First-principles data

## tetragonal MgZr$_2$As$_3$Cl (space group P4/mmm)
GGA-PBEsol results
incompressibility: 86 GPa

## tetragonal tin(IV) oxide (space group P4$_2$/nmc)
GW (G0W0 from PBE) results
calculated direct band gap: 1.935 eV
expt.: SnO2 (rutile, P42/mnm): band gap 3.5 eV

## rock salt zirconium(III) nitride
PET-MAD-S 1.6 (machine-learned potential) results
mean atomic volume: 12.2 Å³/atom
expt.: volume 11.99 Å³/atom (diffraction)

## tetragonal LuScAl$_2$O$_6$ (space group I$\bar{4}$2m), constrained to the LaScAl$_2$O$_6$ lattice
r2SCAN meta-GGA results
remark: without LO-TO splitting
highest-frequency Γ mode without LO–TO splitting: 762 cm⁻¹

## trigonal CaTiO$_2$S (space group P3m1)
GW (G0W0 from PBEsol) results
calculated band gap E$_g$: 2.84 eV

## ordered MoSeTe$_{0.5}$S$_{0.5}$, isolated sheet, +3% in-plane biaxial strain
CHGNet 0.3.0 (machine-learned potential) results
lowest Γ-point phonon frequency excluding acoustic modes (imaginary reported as negative): 43.85 cm⁻¹

## K2NiF4 (space group I4/mmm)
GGA-PBEsol results
largest local magnetic moment (spin contribution): 1.537 μB
expt.: ordered moment 2 μB (K2NiF4 type, for Ni)

## trigonal ordered Zr$_{0.5}$Ti$_{0.5}$SSe (space group P3m1), under biaxial strain of -2% in the (0001) plane
PBE+D3(BJ) results
lowest Γ-point phonon frequency excluding acoustic modes (imaginary reported as negative): 36.97 cm⁻¹

## anti-CdI2-type Ti2O (space group P-3m1), +0.5% biaxial strain in the (0001) plane
GGA-PBE results
near-Fermi-level density of states (DOS, window half-width ≈ 0.2 eV): 0.363 states/eV per atom

## trigonal ordered CdS$_{0.75}$Se$_{0.25}$ (space group P3m1)
r2SCAN meta-GGA results
mean atomic volume: 26.2 Å³/atom

## tetragonal NbW$_2$ (space group I4/mmm)
GGA-PBE results
single-crystal elastic constant C13: 167.3 GPa
single-crystal elastic constant C33: 419.6 GPa
single-crystal elastic constant C44: 105.3 GPa
Poisson's ratio from the Hill-averaged bulk and shear moduli: 0.304
v$_L$ (polycrystal): 5.173 km s⁻¹
shear sound speed (polycrystalline): 2.745 km s⁻¹

## TlGa3AlP5 (space group R3m)
LAK results
orientationally averaged effective hole mass (harmonic average): 0.319 mₑ